Task: estimate the r2SCAN+U result for CsVMoF$_{6}$ [Imma].
Answer: T$_{Curie}$ 1.9 K, T$_{ord}$ (mean field) 2.8 K, Curie–Weiss temperature 2.8 K, magnon bandwidth 0.86 meV, spin wave stiffness D 1.5 meV Å² and exchange stiffness 0.02 pJ/m

Task: estimate the r²SCAN result for Ta$_{2}$FeRu$_{5}$B$_{2}$ [P4/mbm].
Answer: d(log moment)/d(log volume) 0.65 and bulk modulus B 290 GPa

Task: estimate the r²SCAN result for Pt$_{5}$AuZn$_{2}$ [Pbam].
Answer: Re ε$_{r}$ at 633 nm wavelength -3.0 and imaginary permittivity ε″ at 633 nm 33

Q: What does r2SCAN+U give for ReO3-type FeF$_{3}$ [Pm-3m]?
A: The B$_{0}$ is 115 GPa.
Experimentally, FeF3 (R-3c) has a bulk modulus of 12 GPa (powder, high-pressure energy-dispersive X-ray diffraction).

Task: estimate the r²SCAN result for Y$_{2}$Ta$_{3}$Ge$_{4}$ [P2$_{1}$/c].
Answer: ⟨V$_{Bader}$⟩(Y) 15.0 Å3, ⟨V$_{Bader}$⟩(Ta) 17.3 Å3 and ⟨V$_{Bader}$⟩(Ge) 21.4 Å3

Task: estimate the r²SCAN result for Ni2Al2Si [Pmmn].
Answer: N(E$_{F}$) 0.30 per eV per atom

Task: estimate the HSE result for CaPuO4 [R-3m].
Answer: calculated band gap 1.49 eV

Task: estimate the r²SCAN result for MgAu$_{2}$ [C2/m].
Answer: optical reflectivity R at 450 nm 72 %, optical reflectivity R at 550 nm 76 %, optical reflectivity R at 633 nm 75 % and optical reflectivity R at 650 nm 76 %

Task: estimate the r²SCAN result for Sc6GeSb2Te3 [C2/m].
Answer: cell volume per atom 24.9 Å^3/atom

Task: estimate the r²SCAN result for Hf$_{2}$Zn$_{3}$Ga$_{3}$ [Pmmm].
Answer: avg. Bader charge (Hf) 1.32 e, avg. Bader charge (Zn) -0.33 e and avg. Bader charge (Ga) -0.54 e

Q: What does r²SCAN give for NbCuGeSi [P4/nmm]?
A: The free-carrier plasma energy without interband screening is 2.21 eV, the unscreened plasma energy (minimum over polarisation directions) is 2.04 eV, the position of the lowest plasmon resonance is 19.23 eV, the opaque-surface solar absorptance α$_{sol}$ is 48 %, the visible transmittance T$_{vis}$ at a film thickness of 10 nm is 16 % and the hyperbolic bandwidth is 0.00 eV.

Task: estimate the r²SCAN result for MgPdCuAl [F-43m].
Answer: n(Pd 4d) per atom summed over filled states 9.5, barycentre of the filled part of the Pd 4d band referenced to the Fermi energy -3.78 eV, n(Cu 3d) per atom summed over filled states 9.8, barycentre of the filled part of the Cu 3d band referenced to the Fermi energy -3.45 eV, n(Al 3p) per atom summed over filled states 2.9 and barycentre of the filled part of the Al 3p band referenced to the Fermi energy -3.36 eV

Task: estimate the r²SCAN result for MgAg$_{2}$Ga$_{8}$ [C2/m].
Answer: absorption cross section per particle volume (C$_{abs}$/V) for a small sphere immersed in water, 400 to 700 nm 8.7 μm²/μm³ and absorption cross section per particle volume (C$_{abs}$/V) for a small sphere immersed in water, 700 to 1350 nm 2.8 μm²/μm³

Q: What does r2SCAN shifted to the HSE06 gap + SOC give for CsKTl2I4 [P2/m]?
A: The zero-frequency electronic refractive index is 2.02, the high-frequency relative permittivity is 4.08, the refractive index n (λ = 589 nm) is 2.12, the zero-frequency electronic birefringence Δn(0) is 0.028, the Δn at 589 nm is 0.041 and the Abbe's number is 13.

Task: estimate the r2SCAN+rVV10 result for C$_{18}$H$_{20}$N$_{4}$O$_{4}$ [P1].
Answer: effective mass of electrons 9.40 mₑ

Q: What does r2SCAN+rVV10 give for Ba$_{3}$AuBi$_{3}$ [Imm2]?
A: The cell volume per atom is 38.0 Å^3/atom.

Q: What does r²SCAN give for Ba$_{2}$Pd$_{6}$ZnSn [C2/m]?
A: The ⟨V$_{Bader}$⟩(Ba) is 26.9 Å3, the ⟨V$_{Bader}$⟩(Pd) is 22.6 Å3, the ⟨V$_{Bader}$⟩(Zn) is 15.9 Å3 and the ⟨V$_{Bader}$⟩(Sn) is 22.5 Å3.

Task: estimate the r²SCAN result for CaZn$_{2}$(AsO$_{4}$)$_{2}$ [P-1].
Answer: B$_{0}$ 59 GPa

Q: What does r2SCAN+rVV10 give for ThH2Cl2 [R-3m]?
A: The NN Th–H separation is 2.25 Å and the NN H–Cl separation is 2.53 Å.

Q: What does r²SCAN give for LaRh$_{3}$GaB [Cmcm]?
A: The modulus of the gallium nuclear quadrupole coupling e²Qq/h is 38.2 MHz, the highest-frequency Ga NQR line is 19.1 MHz, the V$_{zz}$ at the B nucleus is 0.83 ×10²¹ V/m², the (V$_{xx}$ − V$_{yy}$)/V$_{zz}$ at the B site is 0.09, the modulus of the boron nuclear quadrupole coupling e²Qq/h is 0.814 MHz and the highest-frequency B NQR line is 0.408 MHz.

Task: estimate the r²SCAN result for Nb$_{2}$MnSi$_{3}$ [P6$_{3}$/mmc].
Answer: net magnetic moment μ 0.19 μB/atom

Q: What does r2SCAN+U give for RaMn$_{3}$(PO$_{4}$)$_{3}$ [Imma]?
A: The cell volume per atom is 13.1 Å^3/atom.

Q: What does r2SCAN+rVV10 shifted to the HSE06 gap give for HfGeSe4 [Cmc21]?
A: The calculated blueshift of the absorption onset from the bandgap is 0.52 eV, the direct optical absorption onset E$_{onset}$ at 10 μm⁻¹ is 2.31 eV, the direct absorption coefficient at 589 nm is 7.5 per μm and the maximum theoretical PV efficiency for a 0.5-micrometer-thick absorber (direct absorption only) is 19.4 %.

Task: estimate the r2SCAN+U+rVV10 result for RbBiVI$_{6}$ [P312].
Answer: ab-plane hole mass 10 mₑ and m$_{h}$* along c 26 mₑ

Q: What does r²SCAN give for ScZr [Pnma]?
A: The imaginary dielectric function ε$_{2}$ (interband only) at 0.5 eV is 54, the imaginary dielectric function ε$_{2}$ (interband only) at 0.75 eV is 37, the imaginary dielectric function ε$_{2}$ (interband only) at 1 eV is 31, the imaginary dielectric function ε$_{2}$ (interband only) at 1.25 eV is 33, the imaginary dielectric function ε$_{2}$ (interband only) at 1.5 eV is 27 and the imaginary dielectric function ε$_{2}$ (interband only) at 2 eV is 23.

Q: What does r²SCAN give for K$_{3}$CaF$_{6}$ [P2$_{1}$/c]?
A: The avg. Bader charge (K) is 0.90 e, the avg. Bader charge (Ca) is 1.66 e and the avg. Bader charge (F) is -0.72 e.

Task: estimate the r²SCAN result for LaAg$_{8}$Ga$_{4}$ [I4/mmm].
Answer: Re ε$_{r}$ at 633 nm wavelength -13 and imaginary permittivity ε″ at 633 nm 18

Q: What does r²SCAN give for CuSn(PO4)2 [P21/m]?
A: The 11 component of the elastic stiffness tensor in Voigt notation is 91.3 GPa, the 12 component of the elastic stiffness tensor in Voigt notation is -3.8 GPa, the 13 component of the elastic stiffness tensor in Voigt notation is 20.6 GPa, the 22 component of the elastic stiffness tensor in Voigt notation is 165 GPa, the 23 component of the elastic stiffness tensor in Voigt notation is -19.6 GPa and the 33 component of the elastic stiffness tensor in Voigt notation is 98.4 GPa.

Task: estimate the r²SCAN result for LaRu$_{2}$SiP [I4mm].
Answer: wavelength of the dip in reflectivity 690 nm and reflectance R(λ$_{dip}$) 41 %

Task: estimate the r²SCAN result for Fe$_{3}$Al [I4/mmm].
Answer: ⟨V$_{Bader}$⟩(Fe) 13.7 Å3 and ⟨V$_{Bader}$⟩(Al) 7.3 Å3

Task: estimate the r2SCAN+rVV10 result for SrSmCuTe$_{3}$ [Cmcm].
Answer: ΔH$_{f}$ -1.42 eV atom⁻¹

Task: estimate the r²SCAN result for Y$_{3}$Mg$_{3}$Pd$_{2}$Zn [P-62m].
Answer: wavelength of the dip in reflectivity 410 nm and reflectance R(λ$_{dip}$) 52 %